Computed values

We ran LDA+SOC on SrNbS3 (space group No. 221) and found that its cell volume per atom is 22 Å³/atom.

When In2TaNbO8 (space group No. 3) (-1.2% (010) biaxial strain) is calculated with DFT (PBEsol), the cell volume per atom is 12 Å³/atom.

We ran DFT (r2SCAN) on HfGeS4 (space group I41/a) and found that its cell volume per atom is 19 Å³/atom.

When PdCo2B (space group No. 63) is calculated with DFT (PBEsol), the cell volume per atom is 10 Å³/atom.

We ran r²SCAN+rVV10+SOC on Hf3Co6B3Si2Ge (space group No. 42) (-0.75% (001) biaxial strain) and found that its cell volume per atom is 11 Å³/atom.

We ran PBE0 on Ruddlesden-Popper Ba4Zr3S10 (space group No. 139) and found that its cell volume per atom is 26 Å³/atom.

When Nb5W4 (space group No. 139) is calculated with DFT (PBEsol), the cell volume per atom is 17 Å³/atom.

We ran EAM (force field) on Ta4Co3Ni (space group No. 38) and found that its cell volume per atom is 14 Å³/atom.

When Sn (space group P6/mmm) is calculated with rSCAN, the cell volume per atom is 27 Å³/atom. Measurements on Sn (I41/amd) find a volume of 27.05 Å³/atom (diffraction).

We ran DFT (PBEsol) on Nb3FeCu (space group No. 69) and found that its cell volume per atom is 16 Å³/atom.

When AgGeBi2Te4 (space group No. 10) (under 2 GPa pressure) is calculated with PET-MAD-S 1.6 (machine-learned potential), the cell volume per atom is 29 Å³/atom.

When Sc4CoCu3 (space group No. 123) is calculated with vdW-DF2, the cell volume per atom is 18 Å³/atom.

When SrPdAl2 (space group No. 11) is calculated with DFT (r2SCAN), the cell volume per atom is 23 Å³/atom.

When Ca2PtO4 (space group No. 65) is calculated with MACE-MPA-0 (machine-learned potential), the cell volume per atom is 15 Å³/atom.

We ran N12 on Pd7Ni3 (space group No. 12) and found that its cell volume per atom is 14 Å³/atom.

We ran hybrid DFT (HSE06) on IrGa4Al (space group I4/mcm) (-1.2% biaxial strain in the (001) plane) and found that its cell volume per atom is 16 Å³/atom.

We ran PET-OMat-S (machine-learned potential) on Ca2TiS2Se2 (space group No. 139) and found that its cell volume per atom is 24 Å³/atom.

We ran r²SCAN+rVV10 on Sr2Ca2Sb2Se (space group No. 139) and found that its cell volume per atom is 35 Å³/atom.

We ran DFT (r2SCAN) on CaInSn (space group P63/mmc) (at 2 GPa) and found that its cell volume per atom is 26 Å³/atom.

We ran rev-vdW-DF2 on ZrVSnSe6 (space group No. 156) and found that its cell volume per atom is 24 Å³/atom.

We ran DFT (PBEsol) on LaMnIrP2 (space group No. 22) and found that its cell volume per atom is 17 Å³/atom.

When IrGe4 (space group No. 152) is calculated with DFT (PBEsol), the cell volume per atom is 17 Å³/atom.

When Ba2PtNiSb2 (space group No. 187) is calculated with hybrid DFT (HSE06), the cell volume per atom is 29 Å³/atom.

When NaLi3Au4Br8 (space group No. 166) (-1.2% (0001) biaxial strain) is calculated with DFT (r2SCAN), the cell volume per atom is 27 Å³/atom.

We ran DFT (r2SCAN) on Au6Al (space group No. 148) (under 20 GPa pressure) and found that its cell volume per atom is 16 Å³/atom.

When V4Mn (space group No. 166) is calculated with DFT (r2SCAN), the cell volume per atom is 13 Å³/atom.

When LuAu2 (space group No. 191) is calculated with r²SCAN+D4, the cell volume per atom is 20 Å³/atom.

When Ga3N2As (space group I-4m2) is calculated with PET-OMAD-S (machine-learned potential), the cell volume per atom is 15 Å³/atom.

When BaAu3Si (space group No. 129) is calculated with DFT (PBEsol), the cell volume per atom is 22 Å³/atom.

When AgAlSeSO8 (space group C2/m) (C2/m order with 100% unlike pairs) is calculated with DFT (PBEsol), the cell volume per atom is 13 Å³/atom.

When PtCu15 (space group No. 187) is calculated with r²SCAN+SOC, the cell volume per atom is 12 Å³/atom.

When Sc2Ti6N (space group No. 225) (-1.5% uniaxial strain parallel to [001]) is calculated with CHGNet 0.3.0 (machine-learned potential), the cell volume per atom is 17 Å³/atom.